formula  symmetry  system  experiment  method  result
TiPtZn intermetallic  Cmcm, orthorhombic  -  -  DFT-HSE06  lowest optical phonon frequency at Γ (imaginary shown as negative) 64.09 cm^-1
ScIrCoAl intermetallic  I4̄m2, tetragonal  -  -  vdW-DF3-opt1  volume 14 A^3/atom
HfZrNb₂Si₂ (hafnium zirconium niobium silicide)  I4mm, tetragonal  -  -  DFT-r2SCAN  calculated VBM–CBM gap 0.0 eV
alpha-vanadium pentoxide  -  ε_[010] = +1.5%, uniaxial  unstrained V2O5 (Pmmn): smallest direct gap = 2.3 eV (powder, diffuse reflectance)  GW (G0W0 from r2SCAN)  calculated direct gap Eg,dir 3.856 eV